Formula; Symmetry; System; Theory; Volume [Å^3/atom]; experiment
Co₃Mo₃Ge₂Si; P6̄; -; PBEsol; 12.9; -
SnSi5Ge6; C2; -2% biaxial strain in the (010) plane; GFN1-xTB (tight binding); 23.3; -
tetragonal ZrOS; -; +0.75% isotropic strain within the (001) plane; PET-OMat-S (machine-learned potential); 14.1; unstrained ZrOS (P213): volume 15.40 Å³/atom (diffraction)
Pd₂PtFe₉; P4/mmm; -1% isotropic strain within the (001) plane; EAM (force field); 12.4; -
LaAlGa2O6; R3; -; AM05; 10.8; -
BO₂N; Pmm2; -; PET-MAD-S 1.6 (machine-learned potential); 9.3; -
Co3RuSi8; Cmmm; at 4 GPa; PET-OMAD-S (machine-learned potential); 12.8; -
HfTe₂; P3̄m1; -; PBE+D3(BJ); 28.7; -
In₂Pd; R3m; -; SevenNet-0 (machine-learned potential); 21.1; -
PbSrTl₂I₆; C2/m; -1.5% isotropic strain within the (001) plane; r2SCAN; 42.3; -
Al₂YSi₂; P3̄m1; under 6 GPa; SevenNet-0 (machine-learned potential); 18.9; Al2YSi2 (P-3m1) at ambient pressure: volume 20.06 Å³/atom (diffraction)
LaAlO3; P3m1; -; SevenNet-l3i5 (machine-learned potential); 13.8; LaAlO3 (Pm-3m): volume 11.11 Å³/atom (diffraction)
Cs2ZnSeSO6; R-3m; +1% biaxial strain in the (0001) plane; MACE-MPA-0 (machine-learned potential); 18.5; -
SnSi₄Ge₅; Cm; +1.2% isotropic strain within the (010) plane; GFN1-xTB (tight binding); 24.3; -
FeCoPd; P3m1; +2% uniaxial strain along [0001]; PBEsol; 12.4; -
Hf₂PbSrO₆; I4̄2m; -; SevenNet-l3i5 (machine-learned potential); 14.1; -
Al₂LuLaO₆; P3̄m1; under 5 GPa; PBEsol; 11.8; -
double perovskite MoMnBa₂O₆; -; -; r2SCAN; 13.7; volume 13.62 Å³/atom (diffraction)
InScY₂N₄; R3m; -1.2% isotropic strain within the (112̄0) plane; PET-MAD-S 1.6+D3(BJ) (machine-learned potential); 12.9; -
AlGa₃As₄; P4̄m2; +1% isotropic strain within the (001) plane; PBE; 23.9; -
AlGaAu₂S₄; I4̄; under 6 GPa; PBE; 20.0; -
ZnSe; P4/nmm; -; r2SCAN+D3(BJ); 22.0; ZnSe (F-43m): volume 22.76 Å³/atom (diffraction)
SnSi2; P3m1; -; GFN1-xTB (tight binding); 25.2; -
alpha-Si₃N₄; P31c; -; PET-MAD-S 1.6 (machine-learned potential); 10.4; volume 10.49 Å³/atom (diffraction)